MgO2 [Cmcm] / HSE / average volume per atom 10.2 Å³/atom
FeCu2Al4 [I4/mmm] / GGA-PBEsol / average volume per atom 13.7 Å³/atom
Y2Pd2O5 [P42/m] / DD-RSH-CAM+SOC / theoretical band gap E<sub>g</sub> 4.00 eV
MgPtAgIn [No. 216] / HSE / E<sub>f</sub> -0.54 eV atom⁻¹
Cu<sub>2</sub>CdPbS<sub>2</sub>Se<sub>2</sub> [No. 42] / GGA-PBEsol / average volume per atom 23.1 Å³/atom
ScGaAl<sub>2</sub>N<sub>4</sub> [No. 65], +1.5% [100] uniaxial strain, lateral dimensions fixed / B1WC / theoretical band gap E<sub>g</sub> 3.31 eV
RbSnP [No. 160] / DD-RSH-CAM / theoretical band gap E<sub>g</sub> 1.25 eV
TaNbWMo [No. 99] / GGA-PBEsol / K<sub>0</sub> 248 GPa
MgLa<sub>2</sub>Y [No. 99], (001) in-plane biaxial strain of +0.8% / SCAN / density of states within about 0.2 eV of the Fermi energy 1.250 states/eV per atom / avg. Fermi velocity v<sub>F</sub> 2.918 10⁵ m/s / ΔE vs. the undeformed cell 0.184 meV per atom / average in-plane stress (tensile positive) 0.203 GPa
ScPdAuSn [No. 216], cell parameters taken from ScPdCuSn / GGA-PBEsol / density of states within about 0.2 eV of the Fermi energy 0.382 states/eV per atom / avg. Fermi velocity v<sub>F</sub> 6.355 10⁵ m/s / unscreened plasma energy averaged over polarisation directions 5.161 eV / ρ<sub>0λ</sub> averaged over transport directions 12.71 10⁻¹⁶ Ω m²
Ir<sub>4</sub>S<sub>3</sub>OCl<sub>4</sub> [No. 156] / evGW0@r2SCAN / theoretical lowest direct bandgap 2.409 eV
Ir<sub>5</sub>LiAl<sub>4</sub> [No. 123] / PET-MAD-S 1.6 (machine-learned potential) / frequency of the lowest Γ-point optical mode (negative values denote imaginary frequencies) 60.66 cm⁻¹
RbPBr<sub>6</sub> [No. 12], +3% equibiaxial strain in (001), other strain components zero / HSE (remark: without LO-TO splitting) / top zone-centre optical mode 373 cm⁻¹
TaV<sub>2</sub>Mo<sub>5</sub> [No. 139] / GGA-PBEsol / theoretical band gap E<sub>g</sub> 0.00 eV
Heusler ScNi<sub>2</sub>In / HSE / density of states within about 0.2 eV of the Fermi energy 0.441 states/eV per atom / avg. Fermi velocity v<sub>F</sub> 6.921 10⁵ m/s
MgGeN<sub>2</sub> [No. 160], (10-10) in-plane biaxial strain of +1% / mBJ / theoretical lowest direct bandgap 1.181 eV; vs observed: MgGeN2 (Pna21): band gap = 4.28 eV (film, optical transmittance)